Computed values

Within LAK, As2 Ca1 Mg2 (space group P-3m1) (at 3 GPa) is found to have an average volume per atom of 22.4 Å3/atom. In the lab, As2 Ca1 Mg2 (P-3m1) at ambient pressure shows a volume of 23.26 Å³/atom (diffraction). Within LDA, Co1 Ni1 Si4 (space group R-3m) (remark: doubtful: it includes the strain energy of another functional's geometry) is found to have a formation energy of -0.57 eV per atom. Within r2SCAN, Ba (space group Im-3m) (-2.4% uniaxial strain along [111]) is found to have an average volume per atom of 64.0 Å3/atom. Experiment gives unstrained Ba (Im-3m) a volume of 63.44 Å³/atom (300 K, diffraction). Within Stillinger-Weber (force field), ordered Cd0.25Hg0.75Te (space group P-43m) is found to have an excess enthalpy over a mechanical mixture of F-43m CdTe and F-43m HgTe of 0.013 meV/atom. m-HfO2 was studied in PET-OMAD-S (machine-learned potential), where its bulk modulus equals 190 GPa. Experiment gives it a bulk modulus of 195 GPa (X-ray diffraction under pressure). NaCl-type LaSb was studied in PBE, where its bulk modulus equals 52 GPa. Measurements on it find a bulk modulus of 71.5 GPa. Cu was studied in PBEsol, where its electronic density of states near the Fermi level (within about 0.4 eV) equals 0.316 states/eV per atom, its Voigt–Reuss–Hill shear modulus equals 58.26 GPa, its Young's modulus (Voigt–Reuss–Hill average) equals 156.3 GPa, its c11 equals 203.2 GPa, its c12 equals 145.0 GPa and its c44 equals 92.50 GPa. In experiments on Cu (Fm-3m), the shear modulus is 45 GPa (fcc), the Young's modulus is 125 GPa (annealed), the C11 is 170 GPa (single crystal, 300 K, ultrasonic pulse-echo), the C12 is 123.9 GPa (single crystal, 293 K, adiabatic) and the C44 is 75.1 GPa (fcc, single crystal, 298 K). Within TPSS, LaNi2B2C (space group I4/mmm) (remark: doubtful: it includes the strain energy of another functional's geometry) is found to have a formation energy of -0.47 eV per atom. Within PBE, Hf1 N4 Nb1 V2 (space group P-6m2) is found to have a calculated Eg of 0.00 eV. Within GFN1-xTB (tight binding), wurtzite BP (space group P63mc) is found to have an average volume per atom of 12.0 Å3/atom. In the lab, BP (F-43m) shows a volume of 11.77 Å³/atom (diffraction). YIn2Cu3O6 (space group C2/m) was studied in PBEsol, where its shear sound speed (polycrystalline) equals 2.374 km/s and its ΘD (elastic) equals 329.8 K. dolomite (CaMgC2O6) (-3% biaxial strain in the (0001) plane) was studied in PBEsol (remark: doubtful), where its electron band mass equals 1.73 mₑ. Within LDA, VWCP (space group R3m) is found to have an electronic density of states near the Fermi level (within about 0.2 eV) of 0.512 states/eV per atom and a mean Fermi velocity ⟨vF⟩ of 3.491 10⁵ m/s. Within GW (G0W0 from PBE), BN (space group F-43m) (at 6 GPa) is found to have a calculated Eg^dir of 11.13 eV. When BN (hexagonal (layered), P63/mmc) is measured, the smallest direct gap is 6.42 eV (film, 300 K, photocurrent excitation spectroscopy). In1 Li2 Mg1 (space group Fm-3m) (on the lattice of MgAg2In) was studied in LDA, where its electronic density of states near the Fermi level (within about 0.2 eV) equals 0.294 states/eV per atom and its mean Fermi velocity ⟨vF⟩ equals 10.14 10⁵ m/s. Within MACE-MPA-0 (machine-learned potential), β-cristobalite SiO2 (space group I-42d) is found to have an energy difference ΔE vs. the rutile-type polymorph of -207.7 meV/atom. ordered RbI0.25Cl0.75 (space group Pm-3m) was studied in PBEsol0 (remark: doubtful: it includes the strain energy of another functional's geometry), where its excess enthalpy over a mechanical mixture of Fm-3m RbCl and Fm-3m RbI equals 43.86 meV/atom. ScAlN2 (space group P-4m2) (-0.8% biaxial strain in the (001) plane) was studied in PBEsol, where its calculated Eg^dir equals 2.899 eV. ordered Al0.5In0.5N (space group R-3m) was studied in PBEsol (remark: without LO-TO splitting), where its top zone-centre optical mode equals 674 1/cm. Within LDA, Ca1 P2 Rh2 (space group I4/mmm) is found to have an electronic density of states near the Fermi level (within about 0.2 eV) of 0.551 states/eV per atom. Within PBEsol, As1 Hg1 Li1 (space group F-43m) is found to have a density of 7.554 g/cm3, an average nearest-neighbour interatomic distance of 2.722 Å, a unit cell dimension a of 6.286 Å and an average distance from the Hg site to its 4 nearest neighbors of 2.722 Å. Au1 O2 Sc1 (space group P63/mmc) was studied in PBEsol, where its average volume per atom equals 13.6 Å3/atom. Ga1 In1 N3 Sc1 (space group P3m1) was studied in PBE, where its average volume per atom equals 11.4 Å3/atom. Ti (space group Fm-3m) was studied in LAK, where its electronic density of states near the Fermi level (within about 0.4 eV) equals 1.497 states/eV per atom.